Simulation summary

We ran GFN1-xTB (tight binding) on monoclinic W$_{2}$Mo$_{2}$SeS$_{7}$ (No. 8) (remark: without LO-TO splitting) and found that its ω$_{max}$(Γ) is 433 cm⁻¹.
We ran DFT-PBE on tetragonal Ca$_{5}$Ge$_{3}$H (No. 140) (sheared by +4.5% between the [100] and [001] axes) and found that its E$_{strain}$ is 4.538 meV per atom and its σ$_{shear}$ is 1.389 GPa.
When rhombohedral ScAlO$_{3}$ (No. 161) (+1% uniaxial deformation along [1-100]) is calculated with MACE-MPA-0+D3(BJ) (machine-learned potential), the cell volume per atom is 9.8 Å3/atom. As measured, unstrained ScAlO3 (Pnma) has a volume of 9.30 Å³/atom (293 K, diffraction).
We ran RPBE on RbAgS (P4/nmm) (on the lattice of RbNaS) (remark: doubtful) and found that its harmonic mean of the directional hole effective masses is 0.716 m0.
When CaFe2S4 (I41/amd) (at 9 GPa) is calculated with DFT-PBE, the length of lattice vector a is 6.108 angstrom, the c is 11.73 angstrom, the calculated density is 4.250 g/cm3, the average nearest-neighbor distance is 2.324 angstrom, the minimum distance from S to its nearest neighbors is 2.279 angstrom and the maximum first-shell bond length around sulfur is 2.286 angstrom.
We ran DFT-PBE on hexagonal InGaO$_{3}$ (No. 194) ((0001)-plane biaxial strain: +1.6%) and found that its lattice strain Δd/d$_{0}$ of the (0001) planes is -1.524 %.
We ran HSE06@PBE on monoclinic ordered Si$_{0.5}$Ge$_{0.5}$ (No. 8) (sheared by +4.5% between the [010] and [001] axes) and found that its theoretical bandgap is 0.75 eV. In experiments on Si0.5Ge0.5 (alloy, amorphous), the optical gap is 1.43 eV (film, hydrogenated a-Si,Ge:H, about 50 at.% Ge, magnetron sputtered, Tauc plot).
We ran GW (G0W0 from PBE) on cubic BaTiO$_{3}$ (No. 221) and found that its theoretical bandgap is 3.11 eV. In the lab, it shows a band gap of 3.41 eV (thermal gap from high-temperature equilibrium conductivity (above 600 C), conductivity minimum vs PO2).
We ran DFT-r2SCAN on Ti4W2CN (P-3m1) and found that its calculated density is 9.117 g/cm3, its average nearest-neighbor distance is 2.288 angstrom, its length of lattice vector a is 2.927 angstrom, its c is 14.36 angstrom and its mean distance d$_{avg}$ of the 12 nearest atoms from the W site is 2.920 angstrom.
We ran DFT-r2SCAN on a two-dimensional (2D) nanosheet of Nb$_{3}$WS$_{4}$Se$_{4}$ (+3% in-plane uniaxial strain perpendicular to the shortest lattice vector) and found that its average DOS within approximately ±0.2 eV of the Fermi level is 0.559 states/eV per atom.
We ran DFT-r2SCAN on orthorhombic TiNbCu$_{4}$ (No. 38) ((001)-plane biaxial strain: -1%) and found that its maximum first-shell bond length around copper is 2.864 angstrom and its lattice strain Δd/d$_{0}$ of the (001) planes is 1.149 %.
We ran PET-MAD-S 1.6 (machine-learned potential) on cubic InSe (No. 216) (remark: doubtful: it includes the strain energy of another functional's geometry) and found that its ΔE relative to R3m is 369.5 meV per atom.